BaCrReO6 (space group P312) / r²SCAN+U / magnetic moment: 0.00 μB/atom
Mo2Co (space group I4/mcm) / DFT (r2SCAN) / volume: 13.9 Å³/atom
CuZr4S8 (space group F-43m) / DFT (r2SCAN) / magnetic moment: 0.00 μB/atom
SrNi5As3 (space group Cmcm), compare: elements / DFT-PBEsol / band gap in PBEsol: 0.00 eV [lab value: band gap = 0 eV (a metal, no gap)]
HgCd2O3 (space group R-3m) / DFT (r2SCAN) / formation energy: -0.98 eV/atom
Mg2IrGe (space group P63/mmc) / DFT (r2SCAN) / bulk modulus: 112 GPa
La2Ni2Ag (space group Cmmm) / DFT (r2SCAN) / bulk modulus: 64 GPa
SrLaNi8B2 (space group P6/mmm) / DFT-PBEsol / bulk modulus: 155 GPa
MgAs2 (space group I4122), cobalt-for-arsenic substitution / the study of a defect (r²SCAN, along one configuration coordinate) / width of the defect's emission band at half its height, at 300 K: 0.28 eV / defect's Huang-Rhys factor: 13.1
ZrTiMo (space group I4mm) / DFT (r2SCAN) (remark: the magnetic order is undecided) / magnetic moment: 0.22 μB/atom
Ge3SiO8 (space group P3221), interstitial Fe / the study of a defect (r²SCAN, against HSE06's band edges) / defect's formation energy in mid-gap, under the growth that favours it: 0.92 eV / interstitial's formation energy in mid-gap, from its element: 0.73 eV
Ta3Pd7Au2 (space group I4/mmm) / DFT (r2SCAN) / volume: 15.6 Å³/atom
Mo7SeBr16Cl8 (space group Cm) / r²SCAN+U+rVV10 / magnetic moment: 0.00 μB/atom
YMoC2 (space group Pnma), (100) face / DFT-PBEsol / surface energy: 2.22 J/m2
Mn2Ga5 (space group P4/mbm), (210) surface / DFT (r2SCAN) / work function: 4.40 eV
Ba5Ti2W2O15 (space group P-3m1) / hybrid DFT (HSE06) / theoretical least direct gap: 3.68 eV